With DFT-r2SCAN, we obtain for Hf3Co2Cu (P4/mmm) an a of 3.158 Å and a lattice constant c of 9.483 Å.
With DFT-r2SCAN, we obtain for tetragonal Al1 C1 Sc2 Zr1 (No. 123) an a of 4.471 Å and a lattice constant c of 4.551 Å.
With DFT-HSE06, we obtain for substitutional selenium on the germanium site in tetragonal Ge1 O8 Zr3 (No. 121) (1 in 4) an a of 5.034 Å, a lattice constant c of 10.46 Å, a mean distance between the dopant and its 4 nearest neighbours of 1.898 Å and a change in average atomic volume of 1.337 %.
Calculations on rhombohedral Al2 Mg1 Pt4 Y1 (No. 166) with DFT-r2SCAN yield an a of 4.287 Å, a lattice constant c of 25.57 Å, a theoretical density of 11.60 g cm⁻³, a nearest-neighbor distance averaged over all atoms of 2.630 Å and a shortest nearest-neighbor distance of 2.543 Å.
In experiments on AgNCO (P21/m), a = 5.474, b = 6.378, c = 3.417 Å (neutron powder diffraction, on the paper's own axes). Calculations on AgNCO (P21/m) with r²SCAN+D3(BJ) yield an a of 3.295 Å, a unit-cell parameter b of 6.150 Å, a lattice constant c of 5.610 Å and an angle between the a and c axes of the conventional cell of 93.09 deg.
With DFT-r2SCAN, we obtain for Tl substituting for Zn in InGaZnO4 (R3m) (1 in 4) an a of 3.335 Å, a lattice constant c of 26.39 Å, a mean distance between the dopant and its 4 nearest neighbours of 2.219 Å and a change in average atomic volume of 3.949 %.
Calculations on Bi substituting for Mo (site 2 of 2) in HfNb3Mo2N6 (P3m1) (1 in 8) with DFT-PBEsol yield an a of 2.981 Å, a lattice constant c of 16.54 Å, a mean distance between the dopant and its 6 nearest neighbours of 2.367 Å and a change in average atomic volume of 2.194 %.
With DFT-r2SCAN, we obtain for substitutional molybdenum on the indium site in CuAu-type CuInS2 (1 in 8) an a of 3.929 Å, a lattice constant c of 5.426 Å, a mean distance between the dopant and its 4 nearest neighbours of 2.328 Å and a change in average atomic volume of -1.279 %.
With DFT-PBEsol, we obtain for orthorhombic Ga3 La2 Pt4 Y1 (No. 21) an a of 5.913 Å, a unit-cell parameter b of 6.031 Å and a lattice constant c of 11.38 Å.
As measured, Gd1 P5 (P21/m) has a = 4.928, b = 9.446, c = 5.37 Å (diffraction structure determination, on the paper's own axes). With DFT-PBEsol, we obtain for monoclinic Gd1 P5 (No. 11) an a of 4.834 Å, a unit-cell parameter b of 9.405 Å, a lattice constant c of 5.333 Å, a theoretical density of 4.401 g cm⁻³, a nearest-neighbor distance averaged over all atoms of 2.297 Å and an angle between the a and c axes of the conventional cell of 103.7 deg.
Calculations on Rb2OsO2F4 (C2/m) with DFT-r2SCAN yield an a of 10.11 Å, a unit-cell parameter b of 6.119 Å and a lattice constant c of 4.771 Å.
Calculations on S substituting for I in Cr2Se2ClI (Pmm2) (1 in 4) with r²SCAN+rVV10 yield an a of 3.611 Å, a unit-cell parameter b of 5.008 Å, a lattice constant c of 7.937 Å, a mean distance between the dopant and its 2 nearest neighbours of 2.241 Å and a change in average atomic volume of -1.727 %.